Computed values

Formula  Symmetry  System  Method  Average volume per atom [Å³/atom]  measured
InGaN2  Cm  -  GGA-PBEsol  13.3  -
cubic RbPbI3  Pm-3m  -  GGA-PBEsol  48.4  -
tetragonal Na2Si2O5  P4/mmm, tetragonal  (100) biaxial strain, ε = +0.5%  r²SCAN  9.6  unstrained Na2Si2O5 (P21/c): volume 12.80 Å³/atom (diffraction)
Cu3Ge  Pm-3m  -  GGA-PBE  13.0  -